First-principles data

crystal  space group  system  method  remark  result  measured
monoclinic Li2Zr2MnF14  C2/m  -  PBE+U  -  calculated Eg sampled on the k-grid (possibly larger than the full-zone gap, set to 0 when less than 0.1 eV) 0.00 eV  -
SrZn2Ge2  I4/mmm  -1% biaxial strain in the (001) plane  SevenNet-0 (machine-learned potential)  -  strain energy 0.686 meV per atom; mean biaxial stress (tension positive) -0.519 GPa  -
trigonal Ga2NAs  P3m1  biaxially strained by +1.2% in the (0001) plane  PBEsol  -  volume 16.9 Å3/atom  -
orthorhombic FeZrN2Cl  F222  -  PBEsol  -  magnetic moment 0.00 μB/atom  -
Zr3TiN4  R-3m  -3% biaxial strain in the (0001) plane  PET-OMat-S (machine-learned potential)  -  volume 11.1 Å3/atom  -
K2PbClF6  Fm-3m  at 1 GPa  r2SCAN  -  a-axis length 9.349 angstrom; crystal density 3.535 g cm⁻³; average nearest-neighbor distance ⟨dNN⟩ 2.375 angstrom; minimum distance from K to its nearest neighbors 3.316 angstrom; longest K bond length in the first coordination shell 3.316 angstrom; volume change -4.196 %  -
tetragonal Sr2AlTaO6  P4/mmm  -  PBEsol  -  E_f -3.13 eV atom⁻¹  -
monoclinic InGa2AlP4  Cm  -  GLLB-SC  -  calculated electronic band gap 2.40 eV  -
In6GaSb7  R3m  +1.6% biaxial strain in the (0001) plane, other dimensions held  PBE  doubtful  near-Fermi-level density of states (DOS, window half-width ≈ 0.4 eV) 0.068 states/eV per atom  -
spinel Sc2MnSe4  -  uniaxial strain ∥ [001]: -1.5%  r2SCAN  -  maximum local spin moment 4.338 μ_B  unstrained Sc2MnSe4 (Fd-3m): ordered moment 3.57 μB (for Mn, 1.25 K, neutron powder diffraction)
trigonal SnPd4Te5Se5  P3m1  ε = -2.25% along [1-100], all other strain components zero  r²SCAN+rVV10  -  near-Fermi-level density of states (DOS, window half-width ≈ 0.4 eV) 0.448 states/eV per atom; strain energy 4.268 meV per atom; uniaxial stress σ (positive in tension) -2.682 GPa  -
tetragonal PbTi2SnO6  P4/mmm  -  PBE  doubtful  average electron effective mass 0.68 m_e  -